DFT results

Ag2LiPO4 (I-4) by r²SCAN → volume per atom 12 Å3/atom
gunningite (ZnSO4·H2O) by r²SCAN → volume per atom 10 Å3/atom [lab value: volume = 9.83 Å³/atom (diffraction)]
Os2RuRe2 (P63/mmc) by r²SCAN → volume per atom 14 Å3/atom
Zn3Cs2S4 (Ibam) by r²SCAN → volume per atom 26 Å3/atom
ZrSe2 (P63/mmc) by optB86b-vdW → volume per atom 28 Å3/atom
NiHf2Te2 (R3m) by r2SCAN+rVV10 → volume per atom 25 Å3/atom
CuLaBaO4 (P4/nmm) by r²SCAN → volume per atom 15 Å3/atom
V4ScDy3O16 (P-4m2) by GGA-PBEsol → volume per atom 13 Å3/atom